Simulation summary

[DFT-PBE] ZrHfCN (No. 156), (112̄0) slab, 9.6 Å thick film: average distance from each atom to its closest neighbor = 2.195 Å, height difference between the highest and lowest nuclei in the film = 8.041 Å, min. internuclear distance = 2.089 Å
[DFT-PBE] TiHfN (No. 65), neutral V_Ti, calculated in a cell of 24 atoms: N(E) within ~0.4 eV of EF = 0.553 states/eV per atom
[hybrid DFT (HSE06)] monoclinic hafnium oxide: computed band gap = 5.61 eV; vs lab value: band gap 5.7 eV (monoclinic)
[PBE+D3(BJ)] In4As3Sb (P3m1), (11-20) surface, 4.4 Å film (remark: doubtful: it includes the strain energy of another functional's geometry): γ_surf = 0.50 J/m2
[PBE+D3(BJ)] BiSb₅Te₉ (No. 8), freestanding sheet, 2 monolayers: me* = 0.09 m0
[r2SCANh+D4] alpha-cadmium sulfate (No. 31), (100) slab, 13.0 Å thick film: computed direct band gap = 5.031 eV
[DFT-PBE] γ-CuTi, (001) slab, 11.8 Å thick film: N(E) within ~0.2 eV of EF = 1.139 states/eV per atom
[DFT-PBE] WTaO₄ (No. 65), (010) slab, 3.6 Å thick film: N(E) within ~0.2 eV of EF = 0.474 states/eV per atom
[DFT-PBEsol] Bi₂SnZn (No. 160), (112̄0) slab, 4.6 Å thick film: γ_surf = 0.37 J/m2
[DFT-PBEsol] gold (Au), (111) slab, 11.8 Å thick film: N(E) within ~0.2 eV of EF = 0.307 states/eV per atom
[PET-OMat-S (machine-learned potential)] NbZr₂N₃ (No. 71), (010) slab, 4.5 Å thick film: γ_surf = 1.13 J/m2
[MACE-MPA-0 (machine-learned potential)] TaWSi4 (C2/m), (100) surface, 12.0 Å film: γ_surf = 1.97 J/m2
[DFT-PBE] ordered Sn₀.₅Ge₀.₅O₂ (No. 88), (001) slab, 10.9 Å thick film: average distance from each atom to its closest neighbor = 1.876 Å, height difference between the highest and lowest nuclei in the film = 10.23 Å, min. internuclear distance = 1.806 Å
[SCAN] Ag₇Ca₂ (No. 63), (001) slab, 21.4 Å thick film: work function Φ = 4.01 eV
[DFT-PBE] ordered Cd₀.₅Zn₀.₅S (No. 156), (112̄0) slab, 6.0 Å thick film: average distance from each atom to its closest neighbor = 2.357 Å, height difference between the highest and lowest nuclei in the film = 4.443 Å, min. internuclear distance = 2.268 Å
[DFT (r2SCAN)] AlBN₂ (No. 156), (112̄0) slab, 8.6 Å thick film: computed direct band gap = 3.197 eV
[DFT-PBEsol] CrF2 (P21/c): magnetic moment per atom = 1.33 μB/atom
[r2SCAN+D4] GaAlIn₄As₆ (No. 8): computed width of the largest electronic gap close to EF = 0.504 eV, computed occupied-unoccupied gap = 0.504 eV
[DFT-PBEsol] CuNiSb₂ (No. 164): heat of formation = -0.16 eV per atom
[rigid-ion Morse (force field)] Zr₃SrBa₂O₉ (No. 164): mean atomic volume = 14.6 Å³ per atom
[DFT-PBEsol] TaTiSi₂ (No. 187), (010) slab, 5.8 Å thick film: γ_surf = 2.09 J/m2
[DFT-PBEsol] SnGeSSe (No. 160), neutral V_Sn, calculated in a cell of 28 atoms: computed width of the largest electronic gap close to EF = 0.403 eV
[PET-OMAD-S (machine-learned potential)] B1 scandium nitride: mean atomic volume = 11.1 Å³ per atom; vs lab value: volume 10.94 Å³/atom (diffraction)
[DFT (LDA)] Hf₃CN₂ (No. 164), (101̄0) slab, 8.3 Å thick film: average distance from each atom to its closest neighbor = 2.109 Å, height difference between the highest and lowest nuclei in the film = 6.999 Å, min. internuclear distance = 1.998 Å
[DFT-PBE] Ti₃S₄ (No. 176), (0001) slab, 8.4 Å thick film: work function Φ = 4.46 eV
[DFT (LDA)] MoSeTe (No. 164), freestanding sheet, 2 monolayers: electron affinity (EA) = 4.66 eV
[DFT-PBEsol] ordered InTe₀.₅S₀.₅ (No. 31), (100) slab, 8.4 Å thick film: electron affinity (EA) = 4.45 eV
[revPBE] Ti3Sn (Pm-3m), (111) surface, 4.8 Å film: N(E) within ~0.2 eV of EF = 2.011 states/eV per atom
[PBE+D3(BJ)] TaNb3S8 (P2/m), neutral S vacancy (site 1 of 4), 24-atom cell: N(E) within ~0.4 eV of EF = 0.489 states/eV per atom
[DFT-PBEsol] NbHf₂TiC₄ (No. 2): N(E) within ~0.4 eV of EF = 0.237 states/eV per atom
[DFT-PBE] In3AlP4 (Cm): min. internuclear distance = 2.382 Å
[DFT (LDA)] Sn2SiGe3 (P3m1), Ga substituting for Sn (next to 4 Ge), 1 in 8: N(E) within ~0.4 eV of EF = 0.133 states/eV per atom